Calculated properties

When monoclinic LiAuF4 in #15 is calculated with GW (G0W0@r²SCAN), the calculated E_g (direct) is 6.46 eV, the renormalisation factor Z at the valence-band maximum is 0.79, the spectral weight of the quasiparticle peak at the CBM is 0.81, the calculated E_g (with SOC) is 6.35 eV and the calculated E_g^dir (with SOC) is 6.37 eV. When orthorhombic Y2Cu3Ga5 in #72 is calculated with DFT (r2SCAN), the ΔE_f is -0.54 eV per atom. When monoclinic Cu2ZrTeSeS in #12 is calculated with DFT (r2SCAN), the onset of interband transitions is 0.79 eV, the solar absorptance of an opaque sample is 62 %, the T_lum (film thickness 10 nm) is 34 %, the width of the hyperbolic region is 0.00 eV and the mean interband ε″ (800–2500 nm) is 2.3. When Mg8Ag2Al in Imm2 is calculated with DFT (r2SCAN), the volume per atom is 20.6 Å³/atom. When orthorhombic LaYCo3 in #63 is calculated with DFT (r2SCAN), the volume per atom is 20.1 Å³/atom. When tetragonal Fe4CoB2P in #140 is calculated with DFT (r2SCAN), the magnetization is 1.44 T and the P(E_F) is -54 %. In experiments on Fe4CoB2P (alloy, tetragonal Cr5B3 type, I4/mcm), the saturation moment per atom is 0.8387 μB (5 K, SQUID magnetometry). When monoclinic C6H16I2N2Pd in #15 is calculated with r²SCAN+rVV10, the average net Bader charge per N atom is -1.03 e, the average net Bader charge per H atom is 0.05 e, the average net Bader charge per Pd atom is 0.41 e, the average net Bader charge per C atom is 0.28 e and the average net Bader charge per I atom is -0.38 e. We ran DFT (r2SCAN) on Pd4AuBi in C2/m and found that its interband ε_2 at 0.5 eV is 59, its interband ε_2 at 0.75 eV is 52, its interband ε_2 at 1 eV is 42, its interband ε_2 at 1.25 eV is 32, its interband ε_2 at 1.5 eV is 28 and its interband ε_2 at 2 eV is 20. We ran DFT (r2SCAN) on trigonal K3AgPu2O9 in #164 and found that its density-of-states mass of conduction electrons is 6.3 mₑ, its effective density of states in the conduction band at room temperature is 3.9e+20 per cm³, its energy separation to the next conduction band of the same spin is 0.00 eV, its hole mass is 4.3 mₑ, its hole density-of-states effective mass is 7.4 mₑ and its effective density of states at the valence band edge at room temperature is 5e+20 per cm³. We ran DFT (r2SCAN) on monoclinic HfPdAu in #12 and found that its interband ε_2 at 3 eV is 15 and its interband ε_2 at 5 eV is 15. When orthorhombic Ir4AgB3 in #47 is calculated with DFT (r2SCAN), the ΔE_f is -0.20 eV per atom. We ran r²SCAN shifted to the HSE06 gap on Rb2POF5 in I4mm and found that its direct absorption edge (α = 1 μm⁻¹) is 6.90 eV, its calculated onset–gap separation (E_onset − E_gap) is 0.20 eV, its direct absorption edge (α = 10 μm⁻¹) is 9.82 eV, its α_direct at λ = 589 nm is 0.00 per μm and its ideal PCE at 0.5 μm absorber thickness (direct transitions only) is 0.0 %. We ran DFT (r2SCAN) on orthorhombic Ca2Ag3Al5 in #72 and found that its average net Bader charge per Ca atom is 1.40 e, its average net Bader charge per Ag atom is -1.81 e and its average net Bader charge per Al atom is 0.52 e. When monoclinic Rb2PaPu2Se6 in #12 is calculated with r²SCAN+rVV10, the NN Pa–Se separation is 2.87 angstrom, the NN Pu–Se separation is 2.93 angstrom and the NN Rb–Se separation is 3.45 angstrom. We ran r²SCAN+rVV10 on triclinic C8H16Cl3N4S2Sb in #2 and found that its NN Sb–Cl separation is 2.55 angstrom. When D024 ZrPt3 in #194 is calculated with DFT (r2SCAN), the ΔE_f is -1.12 eV per atom. Experiment gives ZrPt3 (P63/mmc) a formation enthalpy of -552 kJ/mol (298 K). We ran r²SCAN+rVV10 on orthorhombic KAuAmSe3 in #63 and found that its maximum spin moment within an atomic sphere is 5.81 Bohr magnetons and its energy of the lowest competing magnetic order relative to the lowest altermagnetic order is -89 meV per magnetic atom. We ran hybrid DFT (HSE06) on tetragonal La3GdO4Br4 in #99 and found that its calculated electronic band gap is 5.36 eV. When tetragonal SrPt2Sn2 in #129 is calculated with DFT (r2SCAN), the total DOS at the Fermi energy calculated with SOC is 0.43 per eV per atom. When orthorhombic La5CoSb2 in #55 is calculated with r²SCAN+rVV10, the magnitude of C_Q(Sb) is 45.7 MHz and the highest zero-field quadrupole resonance frequency of the Sb nuclei is 12.6 MHz. When hexagonal Sc3RuRh2Ga3 in #189 is calculated with DFT (r2SCAN), the ω_p is 3.47 eV, the Fermi velocity v_F (rms) is 3.14 ×10⁵ m/s, the ρ_0λ product is 14.4 ×10⁻¹⁶ Ω m², the lowest plasma frequency ω_p is 3.14 eV, the largest intraband plasma frequency is 4.04 eV and the resistivity–mean free path product along the best axis is 12.4 ×10⁻¹⁶ Ω m². We ran DFT (r2SCAN) on orthorhombic LiPaVS4 in #74 and found that its maximum spin moment within an atomic sphere is 2.17 Bohr magnetons, its avg. spin splitting (VBM − 1 eV to VBM) is 0.043 eV, its mean spin-splitting energy over the first 1 eV of the unoccupied bands is 0.023 eV and its energy of the lowest competing magnetic order relative to the lowest altermagnetic order is 2.1 meV per magnetic atom. We ran r²SCAN+rVV10 shifted to the HSE06 gap on tetragonal CsLiMgPo2 in #119 and found that its ordinary refractive index at 589 nm is 2.61 and its index of refraction along c at a wavelength of 589 nm is 2.63. We ran DFT (r2SCAN) on tetragonal Cu4Au4Ge in #139 and found that its lightness (L*) is 86, its CIELAB a* is 2, its yellowness (b*) is 7 and its C*_ab is 7.